Calculated properties

TiNb₃Al₂C₂ (P3m1, no. 156), Zn-for-Al substitution (Zn_Al) (next to 6 Al, 3 Nb and 3 Ti), 1 in 8 by PBEsol -> lattice constant a 3.071 Å, lattice constant c 13.81 Å, mean dopant-site bond length (CN = 12) 2.961 Å, relative change in volume per atom -0.013 %
L12 AuCu₃ by PBEsol -> lattice constant a 3.712 Å, volumetric mass density 12.59 g cm⁻³, ⟨d_NN⟩ 2.625 Å, shortest interatomic distance d_min 2.625 Å [measured: a = 3.749 Å (AuCu3 I type (L1_2))]
Mo₂S₃Te, 2D sheet by r²SCAN -> lattice constant a 3.274 Å, b lattice parameter 11.25 Å, ⟨d_NN⟩ 2.452 Å, separation of the outermost nuclei along the surface normal 3.991 Å, average nearest-neighbor distance around S (CN = 3) 2.409 Å
CdSb2TiS6 (R3) by PBEsol -> lattice constant a 6.663 Å, lattice constant c 17.28 Å
reidite (zirconium silicate) (I4₁/a, no. 88), N-for-O substitution (N_O), 3.12% N by PBEsol -> lattice constant a 4.741 Å, lattice constant c 10.48 Å, mean separation between the doped site and its nearest neighbour (NN) 1.731 Å, relative change in volume per atom 0.421 %
hcp ruthenium (P6₃/mmc, no. 194), substitutional Co (Co_Ru), 6.25% Co by PBE -> lattice constant a 2.708 Å, lattice constant c 4.274 Å, mean dopant-site bond length (CN = 12) 2.662 Å, relative change in volume per atom -1.339 %
cobalt metastannate (CoSnO₃) (R3̄, no. 148) by PBEsol -> lattice constant a 5.252 Å, lattice constant c 14.06 Å, volumetric mass density 6.691 g cm⁻³, ⟨d_NN⟩ 2.040 Å, average nearest-neighbor distance around Co (CN = 6) 2.105 Å
molybdenum tetraboride (MoB₄) (Immm, no. 71) by PBE -> lattice constant a 2.961 Å, b lattice parameter 4.979 Å, lattice constant c 5.774 Å, volumetric mass density 5.431 g cm⁻³, ⟨d_NN⟩ 1.865 Å, shortest interatomic distance d_min 1.779 Å [measured: MoB4 (hexagonal): density 6.18 g/cm³ (theoretical density from lattice)]
BaPtSi (P2₁3, no. 198), Fe-for-Pt substitution (Fe_Pt), 1 in 8 by PBE -> lattice constant a 6.697 Å, mean dopant-site bond length (CN = 3) 2.346 Å, relative change in volume per atom -0.417 %
HfTaB₂ (P4/mmm, no. 123), N-for-B substitution (N_B) (next to 4 Hf and 2 Ta), 1 in 16 by r²SCAN -> lattice constant a 3.303 Å, lattice constant c 4.680 Å, mean dopant-site bond length (CN = 6) 2.293 Å, relative change in volume per atom -1.102 %
Mg₃In₂SiO₈ (P1, no. 1), Br-for-O substitution (Br_O) (site 3 of 8), 1 in 16 by r²SCAN -> lattice constant a 3.652 Å, b lattice parameter 5.909 Å, lattice constant c 8.526 Å, mean dopant-site bond length (CN = 2) 2.425 Å, relative change in volume per atom 12.11 %
Ga4TeSe2S (P2/m), Cl substituting for Te, 25% Cl by PBE+D3(BJ) -> lattice constant a 6.581 Å, b lattice parameter 3.793 Å, lattice constant c 16.02 Å, mean dopant-site bond length (CN = 3) 2.583 Å, relative change in volume per atom -1.014 %
ZrAs2 (Pnma) by PBE -> lattice constant a 6.853 Å, b lattice parameter 3.717 Å, lattice constant c 9.122 Å [measured: a = 6.802, b = 3.689, c = 9.031 Å (orthorhombic Pnma, Pnma setting, powder X-ray diffraction, on the paper's own axes)]
TiHfSe₄ (P3̄m1, no. 164), As-for-Se substitution (As_Se) (next to 3 Ti), 25% As by rev-vdW-DF2 -> lattice constant a 3.630 Å, lattice constant c 11.85 Å, mean dopant-site bond length (CN = 3) 2.601 Å, relative change in volume per atom -2.468 %
NaTl-type LiCd (Fd3̄m, no. 227), Hg-for-Cd substitution (Hg_Cd), 12.5% Hg by PBEsol -> lattice constant a 6.595 Å, mean dopant-site bond length (CN = 8) 2.851 Å, relative change in volume per atom -0.128 %
ZrTiGe₂Si₂ (F222, no. 22) by r²SCAN -> lattice constant a 5.049 Å, b lattice parameter 8.673 Å, lattice constant c 8.872 Å, volumetric mass density 5.821 g cm⁻³, ⟨d_NN⟩ 2.637 Å, average nearest-neighbor distance around Ti (CN = 10) 2.808 Å
Mo2SSe3 (P3m1) by rev-vdW-DF2 -> lattice constant a 3.268 Å, lattice constant c 12.86 Å
LaAlO3 (Imma), Ce substituting for La, 12.5% Ce by PBEsol -> lattice constant a 5.336 Å, b lattice parameter 7.529 Å, lattice constant c 5.360 Å, mean dopant-site bond length (CN = 12) 2.666 Å, relative change in volume per atom -0.218 %
GaAl₂N₃ (P3m1, no. 156) by PBE -> lattice constant a 3.158 Å, lattice constant c 15.29 Å
GeSi₄C₅ (R3m, no. 160) by PBEsol -> lattice constant a 3.115 Å, lattice constant c 38.27 Å, volumetric mass density 3.794 g cm⁻³, ⟨d_NN⟩ 1.898 Å, average nearest-neighbor distance around Ge (CN = 4) 1.949 Å
Cu4SnN4 (P-43m), C substituting for N, 25% C by PBE -> lattice constant a 4.816 Å, mean dopant-site bond length (CN = 5) 2.062 Å, relative change in volume per atom 0.453 %
Hf₃Zr₂N₅ (C2/m, no. 12), O-for-N substitution (O_N) (site 3 of 3), 20% O by PBEsol -> lattice constant a 10.65 Å, b lattice parameter 3.196 Å, lattice constant c 7.805 Å, mean dopant-site bond length (CN = 6) 2.319 Å, relative change in volume per atom 0.159 %
zirconium nitride chloride (ZrNCl), Br-for-Cl substitution (Br_Cl) in a sheet, 1 in 8 by PBEsol -> lattice constant a 3.595 Å, separation of the outermost nuclei along the surface normal 6.372 Å, mean dopant-site bond length (CN = 6) 3.033 Å, relative change in area per atom 0.207 %
GaAlO₃ (Cm, no. 8), Si-for-Ga substitution (Si_Ga) (6-fold site), 1 in 6 by PBEsol -> lattice constant a 12.07 Å, b lattice parameter 2.966 Å, lattice constant c 5.747 Å, mean dopant-site bond length (CN = 6) 1.828 Å, relative change in volume per atom -0.285 %